DFT results

compound  symmetry  system  theory  remark  result  experiment
orthorhombic Pt7NiZr  #42  -  r2SCAN  -  density 18.23 g/cm^3; ⟨dNN⟩ 2.742 Å; lattice parameter a 3.935 Å; unit-cell parameter b 11.90 Å; lattice parameter c 11.80 Å; average bond length from Pt to its 12 closest atoms 2.796 Å  -
tetragonal Ga3Pt4HfCa2  #115  neutral antisite hafnium on the platinum sublattice (Hf_Pt) (site 2 of 3), 30-atom cell  r²SCAN+SOC  -  N(E) within ~0.4 eV of EF 0.526 states/eV per atom  -
monoclinic TaCaBa2O6  #12  (010) surface plane, 8.9 Å film  WC  -  calculated band gap Eg 0.00 eV  -
rhombohedral Zn3MgGe2O8  #166  -  PBEsol  -  directional harmonic mean hole mass ⟨1/mh*⟩⁻¹ 1.211 m_0; VRH shear modulus G 76.02 GPa; modulus of elasticity (Hill average) 200.3 GPa; frequency of the highest optical mode at Γ in the computed cell 728.2 cm^-1; energy relative to the composition-weighted average of Mg2GeO4 and Zn2GeO4 in their Fd-3m forms -3.634 meV/atom; Hill-averaged Poisson ratio 0.317  -
tetragonal Pd2SeS  #77  -  PET-MAD-S 1.6 (machine-learned potential)  -  K0 115 GPa  -
tetragonal AlCuPt2  #123  silver incorporated on the copper sublattice (Ag_Cu), 1 in 8  SevenNet-l3i5 (machine-learned potential)  -  energy of substitution 0.86 eV  -
trigonal CrLiSe2  #164  (11-20) surface plane, 10.9 Å film  HSE06  -  CBM depth below vacuum 4.79 eV  -
Cs2BiF6  P-3m1  (10-10) surface, 11.2 Å film  HSE06  doubtful: it includes the strain energy of another functional's geometry  surface energy per unit area 0.12 J m⁻²  -
orthorhombic Ag2Cu4La2Sr  #38  -  r2SCAN  -  density 6.827 g/cm^3; ⟨dNN⟩ 2.726 Å; lattice parameter a 3.947 Å; unit-cell parameter b 13.39 Å; lattice parameter c 7.689 Å; average bond length from Cu to its 3 closest atoms 2.547 Å  -
monoclinic Al5Mg7Sr  #8  -  optB86b-vdW  -  N(E) within ~0.4 eV of EF 0.398 states/eV per atom  -
trigonal GaIn4ScN6  #143  aluminum incorporated on the indium sublattice (Al_In) (site 1 of 2), 1 in 12  vdW-DF2  doubtful: it includes the strain energy of another functional's geometry  energy of substitution -3.41 eV  -
Mg3Y3CuGe2  P-62m  (10-10) surface, 6.2 Å film  r2SCAN  -  ⟨dNN⟩ 2.790 Å; distance between the top and bottom atomic planes of the slab 5.013 Å; shortest nearest-neighbor distance 2.691 Å  -
Sn2Ir2Ba  -  thin film exposing the (010) face, about 12 Å thick (on the ordered crystal's own axes)  r2SCAN  -  work function Φ 3.77 eV  -
tetragonal GaRu4Sc5  #123  cadmium incorporated on the gallium sublattice (Cd_Ga), 1 in 4  r2SCAN  -  N(E) within ~0.4 eV of EF 0.639 states/eV per atom  -
rhombohedral Sn4AuPd2  #166  (10-11) surface plane, 3.7 Å film  HSE06  -  work function Φ 4.29 eV  -
Au2CuZn4  R-3m  -  HSEsol  -  N(E) within ~0.2 eV of EF 0.229 states/eV per atom  -
Nb5GaSb2  C2/c  -  LDA  -  N(E) within ~0.4 eV of EF 0.589 states/eV per atom  -
tetragonal Sn2PbSSe2  #139  (110) surface plane, 11.8 Å film  PET-OMat-S (machine-learned potential)  -  surface energy per unit area 0.08 J m⁻²  -
orthorhombic Pd2Ta  #71  gold incorporated on the palladium sublattice (Au_Pd), 1 in 18  OFR2  -  N(E) within ~0.4 eV of EF 0.577 states/eV per atom  -
hexagonal CrTiAs  #189  neutral antisite arsenic on the titanium sublattice (As_Ti), 27-atom cell, from the pure elements  r2SCAN  doubtful  formation enthalpy 2.58 eV  -
trigonal ZnPbTe2  #156  two-dimensional structure, 1 layer  HISS+SOC  -  calculated band gap Eg 1.64 eV  -
Nb2CSe2  R-3m  -  r²SCAN+rVV10  -  volume per atom 17.5 Å3/atom  -
ZrVSe4  P21  (001) surface, 13.1 Å film  PBEsol  -  work function Φ 4.46 eV  -
rhombohedral IrNi2MgO6  #146  neutral argon interstitial (Ar_i), 40-atom cell  HSE06  doubtful  calculated energy gap between occupied and unoccupied states 0.000 eV; total spin moment per cell 6 μ_B; maximum site-projected spin moment 1.574 μ_B  -
ScCrO3  Pnma  (001) surface, 5.0 Å film  HISS  not the ground state  maximum site-projected spin moment 2.534 μ_B  -
monoclinic Ta2Ti2C3  #12  (001) surface plane, 10.4 Å film  r²SCAN+SOC  -  work function Φ 3.23 eV  -
purple plague (AuAl2)  -  rhenium incorporated on the gold sublattice (Re_Au), 1 in 16  LDA  doubtful  N(E) within ~0.4 eV of EF 0.378 states/eV per atom  -
Nb2MoCN2  P3m1  neutral C vacancy, 24-atom cell  r2SCAN  -  N(E) within ~0.4 eV of EF 0.358 states/eV per atom  -
monoclinic BaWO4 (barium tungstate)  #15  selenium incorporated on the tungsten sublattice (Se_W), 1 in 4  HSE06  -  lattice parameter a 5.606 Å; lattice parameter c 12.80 Å; ⟨dNN⟩ (dopant site, 4-fold coordination) 1.643 Å; relative change in volume per atom -1.233 %  -
orthorhombic SrPb3O4  #65  -  PBEsol  -  calculated band gap Eg 0.00 eV  -
trigonal In5NiLa3  #157  neutral indium monovacancy (V_In) (9-fold site), 27-atom cell  TASK  -  N(E) within ~0.4 eV of EF 0.408 states/eV per atom  -
Sr2SnO4  P42/ncm  -  evGW0@r²SCAN  -  calculated largest eigenvalue gap in the neighborhood of the Fermi level 5.165 eV; calculated energy gap between occupied and unoccupied states 5.165 eV  Sr2SnO4 (Cmce): optical gap = 4.6 eV (roughly, at an unstated temperature, by optical absorption)